* PtCo4Ni3 in Pmm2: AM05 net moment 1.12 μB per atom
* Ru2Co3Ag3 in Pmm2: r²SCAN net moment 1.15 μB per atom
* Ag2Co2Cu3 in R3m, No. 160, under an applied pressure of 3 GPa: GGA-PBEsol (remark: doubtful) net moment 0.46 μB per atom
* CdPu3 in P4mm, No. 99: HSE net moment 0.00 μB per atom
* cubic perovskite O3SrV, +2.25% shear deformation between [110] and [001]: rMS-RPBEl net moment 0.20 μB per atom
* GaNi3Pt4 in I4/mmm, No. 139: r²SCAN net moment 0.41 μB per atom
* Al3Mn in P42/mnm, No. 136, ε_biax = +1.6% in the (001) plane, all other strains zero: PBEsol+SOC net moment 0.25 μB per atom
* VAg3 in I4/mmm: HISS (remark: not the ground state) net moment 0.92 μB per atom
* ReS6Se2V3 in Imm2, No. 44: rVV10 net moment 0.15 μB per atom
* CoFeGeRu in P3m1, No. 156, P3m1 site ordering, fraction of unlike pairs = 67%: r²SCAN net moment 1.25 μB per atom [experiment: CoFeGeRu (F-43m): saturation moment per atom 1.25 μB (5 K, isothermal magnetisation)]
* Br2FeH4O2 in C2/m, No. 12: M08-SO net moment 0.44 μB per atom
* RhCo7 in P-6m2: GGA-PBEsol net moment 1.51 μB per atom
* UBiTe in P4/nmm, +3% biaxial strain in the (001) plane: rVV10 net moment 0.92 μB per atom [experiment: unstrained UBiTe (P4/nmm): saturation moment per atom 0.7333 μB (single crystal, along c, 2 K, VSM magnetisation against field)]
* chromium ditelluride in Pnnm, No. 58, +1% biaxial strain parallel to (001): GGA-PBEsol (remark: not the ground state) net moment 0.00 μB per atom [experiment: unstrained CrTe2 (P-3m1): saturation moment per atom 0.5667 μB]
* Ti3TaRu3Co in P4mm: DFT-LDA net moment 0.00 μB per atom
* MnNiPd6S8 in P2/m, No. 10, uniaxially strained by +1% along [100]: GGA-PBEsol net moment 0.22 μB per atom
* Ni2Pt7 in Fmmm: GGA-PBEsol net moment 0.32 μB per atom
* InMnRh2 in P4/mmm, No. 123: HSE net moment 1.22 μB per atom
* NdS3 in Cmcm, at 2 GPa: r²SCAN+D3(BJ) net moment 0.73 μB per atom
* Co4Ga5Rh in P4/mmm, No. 123: BEEF-vdW net moment 0.08 μB per atom
* FeRh4Zr in F-43m, No. 216: GGA-PBEsol net moment 0.70 μB per atom
* AlMn2Sn in P4/mmm, No. 123: optB86b-vdW net moment 1.12 μB per atom
* C4H12Br4FeP in F-43m, +2% biaxial strain in the (001) plane: TASK net moment 0.23 μB per atom
* FeHf2Ir3 in Cmmm, No. 65, uniaxially strained by +1.5% along [001]: PBEsol+SOC net moment 0.31 μB per atom